HISS gives Ta2Zn3Pt3 [Pmc21, No. 26] ((2,2) superlattice) an average volume per atom of 15.5 Å³/atom. SCAN+rVV10 predicts that Ru2Ni4Al2C [P4/mmm, No. 123] has an average volume per atom of 11.3 Å³/atom. rev-vdW-DF2 gives Zr2TeSeS2 [P2/m] (2 + 2 superlattice) an average volume per atom of 25.3 Å³/atom. PBEsol predicts that GdRuPd [Imma, No. 74] has an average volume per atom of 17.8 Å³/atom. SevenNet-0 (machine-learned potential) gives ZrCoGe [Pnma] an average volume per atom of 15.7 Å³/atom. HSE06 predicts that ScSeF [P4/nmm, No. 129] has an average volume per atom of 15.1 Å³/atom. PBEsol predicts that CaBiSbO4 [Cm, No. 8] ((1,1) superlattice) has an average volume per atom of 16.4 Å³/atom. PBEsol gives L12 SnNi3 an average volume per atom of 12.4 Å³/atom. In experiments on it, the volume is 13.03 Å³/atom (diffraction). r2SCAN predicts that CrFeNi8 [P4/n, No. 85] ((2,2) superlattice) has an average volume per atom of 10.9 Å³/atom. r2SCAN gives ordered CaMgTa0.5Nb0.5N3 [P1, No. 1] ((2,2) superlattice) an average volume per atom of 14.0 Å³/atom. PBEsol gives tetragonal yttrium dicarbide [I4/mmm, No. 139] an average volume per atom of 13.5 Å³/atom. In experiments on YC2 (I4/mmm), the volume is 13.95 Å³/atom (diffraction). HISS gives Sc2HfTl [P4/mmm, No. 123] an average volume per atom of 23.3 Å³/atom. PET-MAD-S 1.6 (machine-learned potential) gives La2ZnCdSi2 [Pc] (2 + 2 superlattice) an average volume per atom of 23.9 Å³/atom. HSE06 gives Mg2TiGeO6 [Amm2, No. 38] ((2,2) superlattice) an average volume per atom of 9.3 Å³/atom. PBEsol predicts that V2B3 [Cmcm, No. 63] has an average volume per atom of 8.1 Å³/atom. In the lab, V2B3 (Cmcm) shows a volume of 8.41 Å³/atom (diffraction). r2SCAN predicts that CoPdMnNi [R-3m, No. 166] ((4,4) superlattice) (remark: doubtful) has an average volume per atom of 12.8 Å³/atom. r2SCAN+D3(BJ) gives SiGeS4 [P-3m1] (1 + 1 superlattice) an average volume per atom of 18.9 Å³/atom. PET-MAD-S 1.6 (machine-learned potential) gives ZrSnO4 [Pmmn, No. 59] ((2,2) superlattice) an average volume per atom of 11.4 Å³/atom. PBEsol predicts that B2 TaW has an average volume per atom of 16.5 Å³/atom. PET-OMat-S (machine-learned potential) gives xenotime-type gadolinium arsenate an average volume per atom of 14.1 Å³/atom. MACE-MPA-0 (machine-learned potential) predicts that CsGeClBr2 [P4mm, No. 99] has an average volume per atom of 35.8 Å³/atom. r2SCAN predicts that CoNiSi2 [Pmn21] (2 + 2 superlattice) has an average volume per atom of 11.7 Å³/atom. HISS predicts that NiSi2 [Fm-3m] has an average volume per atom of 12.7 Å³/atom. Experimentally, NiSi2 (Fm-3m) has a volume of 13.17 Å³/atom (diffraction). HSE06 predicts that Pd3Cu2 [R-3m, No. 166] has an average volume per atom of 13.9 Å³/atom. LDA gives rock salt cadmium telluride [Fm-3m, No. 225] an average volume per atom of 26.3 Å³/atom. In the lab, CdTe (F-43m) shows a volume of 34.01 Å³/atom (diffraction). PBEsol predicts that ordered GaSb0.5As0.5 [P3m1, No. 156] ((4,4) superlattice) has an average volume per atom of 25.6 Å³/atom. LDA predicts that 2H-SiC [P63mc] has an average volume per atom of 10.2 Å³/atom. Measurements on it find a volume of 10.34 Å³/atom (diffraction). PET-OMat-S (machine-learned potential) predicts that LaYRh2In4 [Amm2] (1 + 1 superlattice) has an average volume per atom of 22.9 Å³/atom. PBEsol gives Ti4Ni3Pt3 [C2/m] (2 + 2 superlattice) an average volume per atom of 14.0 Å³/atom. SevenNet-0 (machine-learned potential) gives ZrTa3Sn2 [Fmm2, No. 42] an average volume per atom of 20.8 Å³/atom. r2SCAN predicts that K2ScInO4 [P-6m2] (2 + 2 superlattice) has an average volume per atom of 14.1 Å³/atom. r2SCAN predicts that HfZrN [P2/m, No. 10] has an average volume per atom of 15.9 Å³/atom.